When ordered Mg₀.₂Zn₀.₈O (P6₃mc, #186) is calculated with rigid-ion Morse (force field), the volume is 11.7 Å³ per atom.
We ran PW91 on CdZnTe2 (P-4m2) (-2% biaxial strain in the (001) plane) and found that its volume is 31.8 Å³ per atom.
When MoB (I4₁/amd, #141) ([100] axis strained uniaxially by +1%) is calculated with DFT-PBEsol, the volume is 10.2 Å³ per atom. In the lab, unstrained MoB (I41/amd) shows a volume of 10.23 Å³/atom (diffraction).
When InAlAsBi (Pmm2, #25) is calculated with DFT (r2SCAN), the volume is 30.2 Å³ per atom.
When Sr2CaO3 (P-3m1) (+2.4% biaxial strain in the (0001) plane) is calculated with DFT-PBEsol, the volume is 16.3 Å³ per atom.
We ran DFT-PBE on Rb5Hg3 (P3m1) and found that its volume is 63.2 Å³ per atom.
We ran MACE-MPA-0 (machine-learned potential) on K6CSe (P-6m2) (remark: doubtful: it relaxed to a cell whose proportions differ from the given one's by over 8%) and found that its volume is 37.5 Å³ per atom.
We ran GFN1-xTB (tight binding) on TiO2 (P6222) and found that its volume is 17.0 Å³ per atom. Measurements on TiO2 (P42/mnm) find a volume of 10.41 Å³/atom (diffraction).
When YGaSn (P-62m) is calculated with DFT (LDA), the volume is 21.8 Å³ per atom.
When FePd (R3̄m, #166) is calculated with MEAM (force field), the volume is 13.7 Å³ per atom.
We ran SevenNet-l3i5 (machine-learned potential) on rock salt ZrN (Fm3̄m, #225) ((110) plane strained biaxially by +1.5%) and found that its volume is 12.5 Å³ per atom. In experiments on unstrained ZrN (Fm-3m), the volume is 11.99 Å³/atom (diffraction).
When Hf₂ZrNbO₈ (Cmmm, #65) is calculated with DFT-PBEsol, the volume is 12.3 Å³ per atom.